KAuPSe3 (space group C2/m), uniaxial strain ∥ [100]: +2.4%, transverse dimensions constant
functional: ωB97X
calculated smallest direct gap: 6.541 eV
measured: unstrained KAuPSe3 (C2/m): band gap 1.93 eV (powder, 295 K, diffuse reflectance absorption edge)

YAl3O6 (space group R-3)
functional: r²SCAN
density ρ: 4.217 g cm⁻³
average nearest-neighbor distance: 1.904 Å
lattice parameter a: 5.146 Å
c: 13.69 Å
mean distance between the aluminum site and the 6 closest atoms: 1.947 Å

H3PSe4 (space group Cm)
functional: MACE-MPA-0+D3(BJ) (machine-learned potential)
minimum optical phonon frequency ω_min at the Γ point (imaginary modes negative): 11.35 cm^-1

In2ScPd3 (space group P4/mmm)
functional: GGA-PBEsol
volume: 17.2 Å3/atom

V3WSi2C6 (space group P3m1), P3m1-ordered, unlike-pair fraction 8%
functional: r²SCAN
calculated electronic band gap: 0.00 eV

TaSn3S3Se5 (space group Pm)
functional: TASK
density of states within about 0.4 eV of the Fermi energy: 0.168 states/eV per atom

ordered Hf0.5Zr0.5Se2 (space group P2/m)
functional: rev-vdW-DF2
calculated electronic band gap: 0.23 eV

Ta2As2SO (space group P-1)
functional: GGA-PBEsol
volume: 16.6 Å3/atom

PbB2F8 (space group P-3m1)
functional: MN15-L
calculated smallest direct gap: 6.452 eV

LuScTa2O8 (space group P2), biaxially strained by +0.75% in the (100) plane
functional: r²SCANh
calculated electronic band gap: 5.50 eV

C8H2F4O4 (space group C2/m), 4.5 GPa
functional: HSEsol
calculated electronic band gap: 5.12 eV

Na2SrBe2F8 (space group R-3m)
functional: HSE06+BSE
E_b^exc of the direct-exciton ground state: 1.714 eV
spectral position of the lowest-energy bright exciton: 7.650 eV
real part of the complex refractive index at 589 nm with excitonic effects: 1.452

CaLa2TiP4 (space group P2/m), same cell size and shape as CaY2TiP4
functional: vdW-DF-cx
density of states within about 0.2 eV of the Fermi energy: 0.228 states/eV per atom

Al2Te3 (space group C2/c)
functional: GGA-PBEsol
density of states within about 0.2 eV of the Fermi energy: 0.348 states/eV per atom

Y3Sc2InN6 (space group Pmm2)
functional: HSE
calculated smallest direct gap: 1.540 eV

HfTiTe4 (space group P-1)
functional: rVV10
bulk elastic modulus: 31 GPa

Gd3NbO7 (space group C222_1)
functional: MACE-MPA-0 (machine-learned potential)
volume: 14.2 Å3/atom

Ti2Pd2GaSb (space group Pmn2_1)
functional: M08-SO
calculated electronic band gap: 2.70 eV

Zr3ReAl3Si2 (space group P-62m)
functional: SevenNet-l3i5 (machine-learned potential)
volume: 17.4 Å3/atom

NbRu2Al6 (space group Fmmm)
functional: mBEEF
total magnetic moment per atom: 0.22 μ_B/atom

NaCl-type cobalt mononitride
functional: RPA@PBEsol
remark: doubtful: it includes the strain energy of another functional's geometry
ΔH_f: 0.52 eV per atom

HfTa2SiC4 (space group P3m1)
functional: GGA-PBEsol
volume: 13.3 Å3/atom

CoNi2 (space group C2/m), -3% strain applied along the [010] axis
functional: PET-OMat-S (machine-learned potential)
volume: 10.7 Å3/atom

Ba2In2O5 (barium indate) (space group P2_1/c)
functional: SevenNet-l3i5 (machine-learned potential)
volume: 23.8 Å3/atom
measured: Ba2In2O5 (Ima2): volume 16.97 Å³/atom (diffraction)